Computed values

formula & symmetry & method & result & experiment \\
\hline
C$_{9}$H$_{11}$Cd$_{2}$NO$_{13}$ & P$\bar{1}$, no. 2 & r2SCAN+rVV10 shifted to the HSE06 gap & RI (long-wavelength limit) 1.73; high-frequency dielectric constant ε$_{∞}$ 3.00; real part of the complex refractive index at 589 nm 1.77; double refraction at long wavelengths 0.191; optical birefringence at 589 nm 0.219; Abbe value 29 & - \\
Cu$_{10}$Fe$_{4}$S$_{20}$Sn$_{5}$Zn & I$\bar{4}$2m, no. 121 & r2SCAN shifted to the HSE06 gap & RI (long-wavelength limit) 2.96; high-frequency dielectric constant ε$_{∞}$ 8.74; real part of the complex refractive index at 589 nm 3.55; double refraction at long wavelengths 0.008; optical birefringence at 589 nm 0.243; lowest photon energy with direct absorption coefficient α$_{dir}$ ≥ 1 μm⁻¹ 1.50 eV & - \\
B$_{2}$EuO$_{6}$Y & R$\bar{3}$, no. 148 & r2SCAN shifted to the HSE06 gap & RI (long-wavelength limit) 1.77; high-frequency dielectric constant ε$_{∞}$ 3.14; real part of the complex refractive index at 589 nm 1.82; double refraction at long wavelengths 0.107; optical birefringence at 589 nm 0.139; Abbe value 17 & - \\
Cl$_{6}$CsPb$_{2}$Tl & Amm2, no. 38 & r2SCAN+rVV10 shifted to the HSE06 gap & RI (long-wavelength limit) 1.96; high-frequency dielectric constant ε$_{∞}$ 3.86; real part of the complex refractive index at 589 nm 2.04; double refraction at long wavelengths 0.040; optical birefringence at 589 nm 0.055; Abbe value 15 & - \\
BiCaHNa$_{2}$ & P4/mmm, no. 123 & r2SCAN shifted to the HSE06 gap + spin-orbit coupling & RI (long-wavelength limit) 2.86; high-frequency dielectric constant ε$_{∞}$ 8.20; real part of the complex refractive index at 589 nm 3.45; double refraction at long wavelengths 0.329; optical birefringence at 589 nm 0.270; lowest photon energy with direct absorption coefficient α$_{dir}$ ≥ 1 μm⁻¹ 1.46 eV & - \\
Bi$_{6}$O$_{20}$P$_{4}$Pb & P$\bar{1}$, no. 2 & r2SCAN shifted to the HSE06 gap + spin-orbit coupling & RI (long-wavelength limit) 2.10; high-frequency dielectric constant ε$_{∞}$ 4.39; real part of the complex refractive index at 589 nm 2.16; double refraction at long wavelengths 0.054; optical birefringence at 589 nm 0.061; Abbe value 24 & - \\
Ac$_{2}$AlO$_{6}$Rh & Fm$\bar{3}$m, no. 225 & r2SCAN shifted to the HSE06 gap & RI (long-wavelength limit) 2.14; high-frequency dielectric constant ε$_{∞}$ 4.59; real part of the complex refractive index at 589 nm 2.18; Abbe value 37; lowest photon energy with direct absorption coefficient α$_{dir}$ ≥ 1 μm⁻¹ 4.03 eV; theoretical optical absorption onset relative to E$_{g}$ 0.92 eV & - \\
AgAlS$_{4}$Zn$_{2}$ & I$\bar{4}$2m, no. 121 & r2SCAN shifted to the HSE06 gap & RI (long-wavelength limit) 2.28; high-frequency dielectric constant ε$_{∞}$ 5.22; real part of the complex refractive index at 589 nm 2.38; double refraction at long wavelengths 0.024; optical birefringence at 589 nm 0.023; Abbe value 18 & - \\
BaO$_{6}$TaV & P3, no. 143 & r2SCAN shifted to the HSE06 gap & RI (long-wavelength limit) 2.06; high-frequency dielectric constant ε$_{∞}$ 4.25; real part of the complex refractive index at 589 nm 2.13; double refraction at long wavelengths 0.183; optical birefringence at 589 nm 0.214; Abbe value 20 & - \\
CrH$_{7}$Na$_{3}$ & Cm, no. 8 & r2SCAN shifted to the HSE06 gap & RI (long-wavelength limit) 1.76; high-frequency dielectric constant ε$_{∞}$ 3.09; real part of the complex refractive index at 589 nm 1.79; double refraction at long wavelengths 0.065; optical birefringence at 589 nm 0.069; Abbe value 29 & - \\
ordered Ba$_{0.25}$Sr$_{0.75}$ZrSe$_{3}$ & Pm, no. 6 & r2SCAN+rVV10 shifted to the HSE06 gap & RI (long-wavelength limit) 2.90; high-frequency dielectric constant ε$_{∞}$ 8.38; real part of the complex refractive index at 589 nm 3.45; double refraction at long wavelengths 0.223; optical birefringence at 589 nm 0.623; lowest photon energy with direct absorption coefficient α$_{dir}$ ≥ 1 μm⁻¹ 1.51 eV & - \\
C10H18O6Zn & P21/c & r2SCAN+rVV10 shifted to the HSE06 gap & RI (long-wavelength limit) 1.67; high-frequency dielectric constant ε$_{∞}$ 2.79; real part of the complex refractive index at 589 nm 1.71; double refraction at long wavelengths 0.044; optical birefringence at 589 nm 0.063; Abbe value 24 & - \\
In$_{3}$Mg$_{2}$S$_{8}$V & R$\bar{3}$m, no. 166 & r2SCAN shifted to the HSE06 gap & RI (long-wavelength limit) 2.35; high-frequency dielectric constant ε$_{∞}$ 5.53; real part of the complex refractive index at 589 nm 2.50; double refraction at long wavelengths 0.080; optical birefringence at 589 nm 0.147; lowest photon energy with direct absorption coefficient α$_{dir}$ ≥ 1 μm⁻¹ 2.30 eV & - \\
Au$_{2}$BrCs$_{3}$ & P4/mmm, no. 123 & r2SCAN shifted to the HSE06 gap & RI (long-wavelength limit) 2.17; high-frequency dielectric constant ε$_{∞}$ 4.72; real part of the complex refractive index at 589 nm 2.40; double refraction at long wavelengths 0.036; optical birefringence at 589 nm 0.103; lowest photon energy with direct absorption coefficient α$_{dir}$ ≥ 1 μm⁻¹ 2.60 eV & - \\
Ca$_{3}$PbPo$_{4}$ & Pmmm, no. 47 & r2SCAN+rVV10 shifted to the HSE06 gap & RI (long-wavelength limit) 3.13; high-frequency dielectric constant ε$_{∞}$ 9.82; real part of the complex refractive index at 589 nm 3.87; double refraction at long wavelengths 0.369; optical birefringence at 589 nm 1.098; lowest photon energy with direct absorption coefficient α$_{dir}$ ≥ 1 μm⁻¹ 1.68 eV & - \\
Ba$_{2}$S$_{5}$Sn & P2$_{1}$/c, no. 14 & r2SCAN+rVV10 shifted to the HSE06 gap & RI (long-wavelength limit) 2.31; high-frequency dielectric constant ε$_{∞}$ 5.34; real part of the complex refractive index at 589 nm 2.43; double refraction at long wavelengths 0.105; optical birefringence at 589 nm 0.130; Abbe value 14 & - \\
In$_{6}$MoO$_{12}$ & R$\bar{3}$, no. 148 & r2SCAN shifted to the HSE06 gap & RI (long-wavelength limit) 2.21; high-frequency dielectric constant ε$_{∞}$ 4.87; real part of the complex refractive index at 589 nm 2.31; double refraction at long wavelengths 0.063; optical birefringence at 589 nm 0.076; Abbe value 14 & - \\
ordered AuBr$_{0.75}$Cl$_{0.25}$ & Cmm2, no. 35 & r2SCAN+rVV10 shifted to the HSE06 gap & RI (long-wavelength limit) 2.40; high-frequency dielectric constant ε$_{∞}$ 5.75; real part of the complex refractive index at 589 nm 2.55; double refraction at long wavelengths 0.108; optical birefringence at 589 nm 0.178; lowest photon energy with direct absorption coefficient α$_{dir}$ ≥ 1 μm⁻¹ 3.02 eV & - \\
WSe2 & P-6m2 & r2SCAN+rVV10 shifted to the HSE06 gap & RI (long-wavelength limit) 3.26; high-frequency dielectric constant ε$_{∞}$ 10.6; real part of the complex refractive index at 589 nm 4.12; double refraction at long wavelengths 0.725; optical birefringence at 589 nm 1.670; lowest photon energy with direct absorption coefficient α$_{dir}$ ≥ 1 μm⁻¹ 2.01 eV & WSe2 (P63/mmc): refractive index 4.5; WSe2 (layered, uniaxial, P63/mmc): size of the birefringence 1.34 (at 1550 nm, optically negative, spectroscopic ellipsometry) \\
calcium hafnium oxide (CaHfO$_{3}$) & Imma, no. 74 & r2SCAN shifted to the HSE06 gap & RI (long-wavelength limit) 1.95; high-frequency dielectric constant ε$_{∞}$ 3.82; real part of the complex refractive index at 589 nm 1.99; double refraction at long wavelengths 0.019; optical birefringence at 589 nm 0.019; Abbe value 44 & - \\
Zn2CoCl6 & C2/c & r2SCAN+U+rVV10 shifted to the HSE06 gap & RI (long-wavelength limit) 1.75; high-frequency dielectric constant ε$_{∞}$ 3.05; real part of the complex refractive index at 589 nm 1.77; double refraction at long wavelengths 0.024; optical birefringence at 589 nm 0.025; Abbe value 39 & - \\
Rb3Tl4Cl8 & C2/m & r2SCAN+rVV10 shifted to the HSE06 gap & RI (long-wavelength limit) 1.86; high-frequency dielectric constant ε$_{∞}$ 3.47; real part of the complex refractive index at 589 nm 1.86; double refraction at long wavelengths 0.043; optical birefringence at 589 nm 0.111; lowest photon energy with direct absorption coefficient α$_{dir}$ ≥ 1 μm⁻¹ 1.02 eV & - \\
Ag$_{6}$MgS$_{4}$ & P4$_{2}$/nmc, no. 137 & r2SCAN shifted to the HSE06 gap & RI (long-wavelength limit) 2.51; high-frequency dielectric constant ε$_{∞}$ 6.32; real part of the complex refractive index at 589 nm 2.81; double refraction at long wavelengths 0.015; optical birefringence at 589 nm 0.096; lowest photon energy with direct absorption coefficient α$_{dir}$ ≥ 1 μm⁻¹ 2.10 eV & - \\
LaTaON2 & Pmc21 & r2SCAN shifted to the HSE06 gap & RI (long-wavelength limit) 2.79; high-frequency dielectric constant ε$_{∞}$ 7.77; real part of the complex refractive index at 589 nm 3.03; double refraction at long wavelengths 0.269; optical birefringence at 589 nm 0.416; lowest photon energy with direct absorption coefficient α$_{dir}$ ≥ 1 μm⁻¹ 2.60 eV & - \\